First-principles data

| Compound | Symmetry | System | Functional | Remark | Result | experiment |
|---|---|---|---|---|---|---|
| YPt2Pd | P4/mmm | Ni substituting for Pt, 1 in 16 | r2SCAN meta-GGA | - | density of states within about 0.4 eV of the Fermi level 0.679 states/eV per atom | - |
| ScAu5 | P-62m | (10-10) surface, 17.3 Å film | DFT (PBEsol) | - | density of states within about 0.2 eV of the Fermi level 0.516 states/eV per atom | - |
| Sr2RhGa | R3m | Li substituting for Ga (Li_Ga), 1 in 7 | DFT (PBEsol) | - | density of states within about 0.4 eV of the Fermi level 0.704 states/eV per atom | - |
| K4ZnAsP | R3m | - | DFT (PBEsol) | - | energy of formation -0.40 eV per atom | - |
| GdAgSi | P-62m | - | DFT (PBEsol) | without LO-TO splitting | top optical phonon 276 cm⁻¹ | - |
| MgAlB4 | P6/mmm | (11-20) surface, 7.6 Å film | DFT (PBEsol) | - | calculated band gap 0.00 eV | bulk MgAlB4 (phase not stated): band gap = 0 eV (a metal, no gap) |
| Ag4HgGe2S7 | Cc | Pt substituting for Ag (Pt_Ag) (site 4 of 4), 1 in 8 | r2SCAN meta-GGA | - | lattice constant a 17.68 Å; lattice constant b 6.738 Å; lattice constant c 10.50 Å; mean distance from the doped site to its 4 nearest neighbours 2.404 Å; change in volume per atom -1.628 % | - |
| La3InGe | Fmmm | - | r2SCAN meta-GGA | - | energy of formation -0.70 eV per atom | - |
| (110) Pd2P surface | Cmc21 | 7.9 Å film | r2SCAN meta-GGA | doubtful: the cells may differ in a second way, such as a distortion that only some of them made, so their differences needn't come from the stated change | work function 4.80 eV | - |
| tungsten mononitride (WN) | P63mc | Bi substituting for W (Bi_W) (site 2 of 2), 1 in 16 | AM05 | - | density of states within about 0.4 eV of the Fermi level 0.388 states/eV per atom | - |
| silver orthothiophosphate (Ag3PS4) | Pmn21 | Rh substituting for P (Rh_P), 1 in 4 | r2SCAN meta-GGA | - | calculated widest gap near the Fermi level 0.576 eV; calculated gap between filled and empty levels 0.576 eV | undoped Ag3PS4 (Pmn21): band gap = 2.43 eV (powder, diffuse reflectance) |
| KTaO3 | C2/m | - | HSE06 hybrid DFT | - | lattice constant a 10.60 Å; lattice constant b 3.823 Å; lattice constant c 7.610 Å | - |
| LiH3Si2O6 | Fdd2 | - | DFT (PBEsol) | - | mean electron mass 0.51 electron masses | - |
| cobalt digermanide (CoGe2) | I4/mcm | - | r2SCAN meta-GGA | - | density of states within about 0.2 eV of the Fermi level 0.395 states/eV per atom | - |
| Ti4SiN2 | Cmcm | - | r2SCAN meta-GGA | - | density of states within about 0.4 eV of the Fermi level 0.492 states/eV per atom | - |
| HfTaAg | P4/nmm | (100) surface, 13.5 Å film | r2SCAN meta-GGA | - | density of states within about 0.2 eV of the Fermi level 0.908 states/eV per atom | - |
| TaW3SSe7 | Cm | - | rVV10 | - | density of states within about 0.4 eV of the Fermi level 0.302 states/eV per atom | - |
| Hf2ZrSnS8 | C2/m | - | rVV10 | - | mean electron mass 0.55 electron masses | - |
| Ga2Sn2Bi | I4/mmm | - | MACE-MPA-0 (machine-learned potential) | - | volume 26.1 Å³ per atom | - |
| ordered Mo0.5W0.5Te2 | Pmn21 | - | rVV10 | - | energy of formation -0.09 eV per atom | - |
| sodium trifluorocuprate (NaCuF3) | Pnma | - | HSE12s | - | calculated band gap 6.20 eV | - |
| NaHF2 | R-3m | - | r2SCAN meta-GGA | doubtful | lattice constant a 3.397 Å | a = 3.468, c = 13.76 Å (CsCl2I type, 298 K) |
| PdIn | Pm-3m | - | r2SCAN meta-GGA | - | bulk modulus 134 GPa | - |
| Ba2CoWO6 | Fm-3m | N substituting for O, 16.7% N | r2SCAN meta-GGA | - | density of states within about 0.4 eV of the Fermi level 0.152 states/eV per atom; spin polarisation near the Fermi level -23.45 %; net spin moment of the cell 3.773 μB; largest spin moment on one atom 2.830 μB | - |